tetragonal B3As2Sb in No. 119 (+2% (001) biaxial strain) was studied in r²SCAN, where its out-of-plane strain normal to (001) equals -1.018 %.
Within HSE, tetragonal GaGe2Sb in No. 122 (at p = 4.5 GPa) is found to have a calculated energy band gap of 0.6 eV.
Within r²SCAN, orthorhombic intermetallic NbRuMo4 in No. 35 is found to have an atomic volume of 16 Å3/atom.
Within r2SCAN+SOC, orthorhombic germanium(IV) oxide in No. 46 is found to have an atomic volume of 19 Å3/atom. In experiments on GeO2 (P42/mnm), the volume is 9.21 Å³/atom (diffraction).
HgSc2SeTe3 in P1 was studied in PET-OMat-S (machine-learned potential), where its incompressibility equals 16 GPa.
Within GGA-PBEsol, tetragonal intermetallic Ir2CuAl in No. 123 is found to have a ΘD (elastic) of 377.0 K.
Within DD-r2SCANH, tetragonal ScInAl2N4 (scandium indium aluminum nitride) in No. 115 (at p = 15 GPa) is found to have a calculated direct band gap of 4.088 eV.
Within HSE, tetragonal intermetallic Ti2Bi in No. 139 (+3% (100) biaxial strain) is found to have an atomic volume of 20 Å3/atom.
Within HSE12s, tetragonal MgZnRh2N2 (magnesium zinc rhodium nitride) in No. 123 is found to have an elastic stiffness constant C33 of 597.1 GPa, an elastic stiffness constant C44 of 59.71 GPa, a Poisson's ratio from the Hill-averaged bulk and shear moduli of 0.319, a longitudinal wave velocity of the polycrystalline aggregate of 5.949 km s⁻¹, a vt (polycrystal) of 3.070 km s⁻¹ and a ΘD (elastic) of 449.4 K.
monoclinic NaICl2 in No. 15 (+1% (001) biaxial strain) was studied in HSE, where its maximum first-shell Na–neighbour separation r_max equals 3.026 Å and its out-of-plane strain normal to (001) equals -0.737 %.
Within r²SCAN, Ti2VSi2 in P4/mbm (-1% uniaxial strain along [110]) is found to have a lattice constant a of 6.418 Å, a c of 3.488 Å, a crystallographic density Dx of 4.689 g/cm³, an average nearest-neighbor distance ⟨dNN⟩ of 2.446 Å, a shortest Ti–X distance (X in the first shell) of 2.498 Å and a maximum first-shell Ti–neighbour separation r_max of 2.625 Å.
tetragonal intermetallic VMn2 in No. 139 was studied in r²SCAN (remark: without LO-TO splitting), where its highest-frequency Γ mode without LO–TO splitting equals 355 cm⁻¹.
tetragonal intermetallic CdMgSn in No. 129 (keeping the CdMnSn lattice) was studied in r2SCAN+rVV10, where its average nearest-neighbor distance ⟨dNN⟩ equals 2.809 Å and its ⟨dNN⟩ (Mg site, 12-fold coordination) equals 2.986 Å.
Within r²SCAN, rhombohedral Pb4SnSSe4 in No. 160 (remark: doubtful) is found to have a direction-averaged hole mass mh (harmonic mean) of 0.115 m_0.
Within PET-OMat-S (machine-learned potential), AlYSn2 in I4/mmm is found to have an atomic volume of 24 Å3/atom.
BaIrPdO6 in P312 was studied in MACE-MPA-0 (machine-learned potential), where its formation energy equals -1.3 eV per atom.
Within r2SCAN+SOC, tetragonal V3PtGeSi3 in No. 99 is found to have a mean density of states in a window of roughly ±0.2 eV centred on EF of 0.715 states/eV per atom.
Ag2HgSiTe4 in I-42m was studied in SevenNet-l3i5 (machine-learned potential), where its incompressibility equals 36 GPa.
rhombohedral CdHg3ZnS5 (cadmium mercury zinc sulfide) in No. 160 (at p = 1.5 GPa) was studied in r²SCAN, where its frequency of the lowest Γ-point optical mode (negative values denote imaginary frequencies) equals 15.27 cm⁻¹.
Within GGA-PBEsol, Cu2CdGeSe2Te2 in Fmm2 is found to have a mean density of states in a window of roughly ±0.2 eV centred on EF of 0.068 states/eV per atom, a Voigt–Reuss–Hill shear modulus of 22.20 GPa, an E_VRH of 59.19 GPa, a Poisson's ratio from the Hill-averaged bulk and shear moduli of 0.333, a longitudinal wave velocity of the polycrystalline aggregate of 3.852 km s⁻¹ and a vt (polycrystal) of 1.928 km s⁻¹.
Within DD-RSH-CAM, trigonal ScAl3Ga2N6 (scandium aluminum gallium nitride) in No. 156 is found to have a calculated direct band gap of 4.969 eV.
Within r²SCAN, SrMgSeTe in R3m is found to have a CBM effective mass of 0.40 m_0.
Within GGA-PBEsol, tetragonal intermetallic V2AuCu in No. 99 is found to have an elastic stiffness constant C13 of 148.4 GPa, an elastic stiffness constant C33 of 279.5 GPa, an elastic stiffness constant C44 of 73.24 GPa, a free-carrier plasma energy averaged over all directions of 4.288 eV, an in-plane Drude plasma frequency of 4.563 eV and a free-carrier plasma energy in the c direction of 3.677 eV.
tetragonal CaPb2SnTe4 (calcium lead tin telluride) in No. 123 (keeping the SrPb2SnTe4 lattice) was studied in HSE, where its calculated energy band gap equals 1.2 eV.
cubic LiAlC (lithium aluminum carbide) in No. 216 was studied in GGA-PBEsol, where its direction-averaged hole mass mh (harmonic mean) equals 0.424 m_0, its Voigt–Reuss–Hill shear modulus equals 138.8 GPa, its E_VRH equals 309.5 GPa, its elastic stiffness constant C11 equals 368.6 GPa and its elastic stiffness constant C12 equals 16.69 GPa.
Within r2SCAN0, tetragonal CsRbHfCl4Br2 in No. 119 is found to have a calculated energy band gap of 5.9 eV.
Within HSE06+D3(BJ), trigonal HfRe3S6Te2 in No. 156 is found to have an atomic volume of 19 Å3/atom.
trigonal HfTi2SSe5 in No. 156 (keeping the HfSn2SSe5 lattice) was studied in DFT-LDA (remark: doubtful: the gap is so narrow that the bands may be crossed or inverted), where its calculated energy band gap equals 0.1 eV.
monoclinic MgCd2BeTe4 (magnesium cadmium beryllium telluride) in No. 6 was studied in r2SCAN+D4 (remark: without LO-TO splitting), where its highest-frequency Γ mode without LO–TO splitting equals 422 cm⁻¹.
Be4ZrTi in Immm (-0.5% biaxial strain in the (001) plane) was studied in HSE, where its frequency of the lowest Γ-point optical mode (negative values denote imaginary frequencies) equals 105.8 cm⁻¹.
L11 CuNi was studied in GGA-PBEsol, where its frequency of the lowest Γ-point optical mode (negative values denote imaginary frequencies) equals 138.0 cm⁻¹.
Within r2SCAN+D3(BJ)-ATM, triclinic ZnGa2Se2Te2 in No. 1 is found to have a mean clamped-ion dielectric constant of 7.929 and a long-wavelength index of refraction (isotropic average) of 2.816.